Simulation summary

Compound  Space group  System  measured  Theory  Remark  Top optical phonon [cm-1]
MgAg<sub>2</sub>Al<sub>2</sub>  C2/m  (001)-plane biaxial strain: +3.6%, cell clamped out of plane  -  DFT-PBEsol  without LO-TO splitting  287
HfTiZn  P4/nmm  -  -  DFT-HSE06  without LO-TO splitting  295
RhNiP  F-43m  -  -  SOGGA  without LO-TO splitting  365
Sc<sub>4</sub>Au<sub>3</sub>In  R-3m  at 3 GPa  -  DFT-PBEsol  without LO-TO splitting  232
FrScTe<sub>2</sub>  P6<sub>3</sub>/mmc  -  -  DFT-PBEsol  without LO-TO splitting  239
CdAl2S4  P-42m  on the lattice of MgAl2S4  CdAl2S4 (I-4): highest zone-centre phonon = 447 cm⁻¹ (at room temperature, by Raman scattering, on a single crystal)  DFT-PBEsol  without LO-TO splitting  476
Ga<sub>3</sub>AlN<sub>4</sub>  R3m  -  -  DFT-HSE06  without LO-TO splitting  795
TaMo<sub>6</sub>  R-3m  (0001) in-plane biaxial strain of -1%  -  DFT-r2SCAN  without LO-TO splitting  238
CsSrH2F  P4/mmm  +3% biaxial strain in the (001) plane, other dimensions held  -  DFT-r2SCAN  without LO-TO splitting  917
Ga<sub>3</sub>Al<sub>2</sub>N<sub>4</sub>P  R3m  (10-10) in-plane biaxial strain of -1%  -  PET-OMAD-S (machine-learned potential)  without LO-TO splitting  752
KNa<sub>2</sub>VO<sub>4</sub>  I-42m  at 2.5 GPa  -  LDA+U  without LO-TO splitting  842
TiAlSe  P4/nmm  -  -  DFT-r2SCAN  without LO-TO splitting  429